Task: estimate the PET-OMAD-S (machine-learned potential) result for IrV in Pmma.
Answer: average volume per atom 13.4 Å³/atom
Experimentally, IrV (P4/mmm) has a volume of 14.00 Å³/atom (diffraction).

Task: estimate the PET-MAD-S 1.6+D3(BJ) (machine-learned potential) result for YSO in Cmce.
Answer: average volume per atom 16.3 Å³/atom

Q: What does LDA give for InAg₂LaO₄ in P3̄m1?
A: The average volume per atom is 16.7 Å³/atom.

Q: What does HSE06 give for ordered Ba₀.₅Ca₀.₅AuAs₀.₂₅P₀.₇₅ in Cm?
A: The average volume per atom is 23.5 Å³/atom.

Q: What does r²SCAN+SOC give for Sn₃Ir₃Ru₃In₂Mg in Imm2?
A: The average volume per atom is 16.2 Å³/atom.

Q: What does AM05 give for KNaLi2S2 in P4mm?
A: The average volume per atom is 20.0 Å³/atom.

Task: estimate the r²SCAN+rVV10 result for ZrGa2-type Al₂Ti.
Answer: average volume per atom 15.6 Å³/atom
Experiment gives it a volume of 16.09 Å³/atom (diffraction).

Task: estimate the PET-MAD-S 1.6 (machine-learned potential) result for SnPb₃Ba₂S₆ in C2.
Answer: average volume per atom 28.9 Å³/atom

Q: What does SCAN give for AlSc₂N₃ in I4/mmm (uniaxial [001] strain of +2.25%)?
A: The average volume per atom is 10.6 Å³/atom.

Task: estimate the Tersoff (force field) result for GaN in P42/mnm (at 8 GPa).
Answer: average volume per atom 11.7 Å³/atom
Measurements on GaN (P63mc) at ambient pressure find a volume of 11.52 Å³/atom (diffraction).

Q: What does MACE-MPA-0 (machine-learned potential) give for ZnNi₂V in P4/mmm?
A: The average volume per atom is 12.1 Å³/atom.

Q: What does PET-OMAD-S (machine-learned potential) give for VN in I41md?
A: The average volume per atom is 8.3 Å³/atom.
When VN (Fm-3m) is measured, the volume is 8.77 Å³/atom (diffraction).

Q: What does r²SCAN give for ordered Cd₀.₅Zn₀.₅Te₀.₂₅S₀.₇₅ in Cm?
A: The average volume per atom is 24.5 Å³/atom.

Task: estimate the MACE-MPA-0 (machine-learned potential) result for Ca3ZnO4 in Cmmm (-1.6% uniaxial strain along [001]).
Answer: average volume per atom 13.1 Å³/atom

Task: estimate the r²SCAN result for CdAg₂SiSeTe₃ in Cm ((100) plane strained biaxially by -1.2%).
Answer: average volume per atom 29.6 Å³/atom

Q: What does r²SCAN+D3(BJ) give for ordered In₀.₅Ga₀.₅BiS in Cm?
A: The average volume per atom is 28.6 Å³/atom.